orthorhombic Os₂Si₃ in Pbcn, No. 60 | PET-OMATPES (a learned potential that was trained on r²SCAN), at its own relaxed structure and not DFT's | V/N 14 A^3/atom; vs lab value: volume 13.74 Å³/atom (diffraction)